Computed values

compound & space group & case & method & remark & ionization potential (IP) [eV] & experiment \\
\hline
MgSiO3 & C2/m & (001) surface, 11.0 Å film & revPBE & - & 5.83 & - \\
Mg2Cl3Br & P-6m2 & (11-20) surface, 8.6 Å film & DFT-PBEsol & - & 6.66 & - \\
hexagonal-diamond Ge(10-10) surface & - & H-terminated 3.5 Å slab & DFT-PBE & - & 4.79 & - \\
orthorhombic InGaP2(100) surface & Pmn2_1 & 6.0 Å thick & PBEsol+D3(BJ) & - & 5.31 & - \\
rhombohedral Sb2Se3 & R-3m & sheet, 2 layers & hybrid DFT (HSE06) & - & 5.49 & Sb2Se3 (orthorhombic, Pbnm setting, Pnma): ionisation energy 5.13 eV ((100) face, XPS valence band edge and secondary electron cut-off) \\
scheelite-type AgO4I(001) surface & - & 5.8 Å thick & DFT (r2SCAN) & - & 7.33 & - \\
trigonal GaAlNAs(11-20) surface & P3m1 & 7.0 Å thick & DFT (LDA) & - & 4.99 & - \\
trigonal GaAlP2(11-20) surface & P3m1 & 5.8 Å thick & HSE06@PBE & - & 6.18 & - \\
β-MgCl2 & - & 2D sheet, 4-layer slab & PBE+D3 & - & 8.06 & - \\
MoW3Te8 & - & 2D sheet & DFT-PBEsol & - & 4.79 & - \\
rhombohedral GeSb2Se4 & R3m & 2D sheet, 1 layer thick & hybrid DFT (HSE06) & doubtful & 4.99 & - \\
SnGe & Pmm2 & (100) surface, 11.0 Å film, hydrogen-capped & DFT-PBE & - & 4.46 & - \\
trigonal CaBe2As2(11-20) surface & P-3m1 & 9.5 Å thick & DFT (LDA) & - & 4.18 & - \\
trigonal HfSeS & P3m1 & 2D sheet, 1 layer thick & DFT-PBE & - & 5.74 & - \\
trigonal ZnHgSTe(11-20) surface & P3m1 & 6.5 Å thick & DFT (r2SCAN) & - & 5.84 & - \\
trigonal MgZnSSe(11-20) surface & P3m1 & 10.1 Å thick & DFT-PBE & - & 6.04 & - \\
rhombohedral Pb2SSe(10-10) surface & R-3m & 6.1 Å thick & DFT-PBE & - & 4.24 & - \\
Hf2ZrS3Se3 & Cm & sheet, 2 layers & vdW-DF-C09 & doubtful & 5.72 & - \\
wurtzite CuCl(10-10) surface & - & 6.6 Å thick & DFT-PBE & - & 5.19 & - \\
trigonal InAlN2(11-20) surface & P3m1 & 5.0 Å thick & HSE06@PBE & - & 5.97 & - \\
rock-salt SnSe & Fm-3m & (001) surface, 8.9 Å film & DFT-PBEsol & - & 4.07 & SnSe (orthorhombic (GeS-type, Pnma)): ionisation energy 4.92 eV ((100) face, XPS secondary cut-off) \\
tetragonal MgZnF4(100) surface & P-42_1m & 7.1 Å thick & DFT (LDA) & - & 9.29 & - \\
KGdO2 & R-3m & (11-20) surface, 5.2 Å film & DFT-PBEsol & - & 3.07 & - \\
In2GaAs3 & P3m1 & (11-20) surface, 4.2 Å film & DFT (r2SCAN) & - & 5.37 & - \\
3R-WS2 & R3m & 2D sheet, 3-layer slab & DFT (LDA) & doubtful & 5.24 & WS2 (R3m): ionisation energy 5.74 eV (film, 1 layer) \\
SnGeSiN4 & P21/m & (010) surface, 4.7 Å film & HSE06@PBE & - & 6.52 & - \\
ZrTiO4 & - & slab cut parallel to the (001) plane, t_film ≈ 8 Å, surface ∥ parent {001}_tet, S replacing the outermost O & TPSS & - & 6.89 & - \\
InAs & - & slab cut parallel to the (110) plane, ~9 Å thick, outermost As replaced by Sb & PBE0@PBE & - & 5.12 & - \\
BaCuP & P63/mmc & (11-20) surface, 4.1 Å film & DFT-PBE & - & 2.41 & - \\
Bi2Sb2SeS3Te2 & - & 2D sheet & WC & - & 5.94 & - \\
rhombohedral InTe & R3m & 2D sheet, 1 layer thick & LAK & - & 5.67 & - \\
monoclinic Bi4SeTe5 & P2/m & 2D sheet, 2-layer slab & DFT (LDA) & - & 5.28 & - \\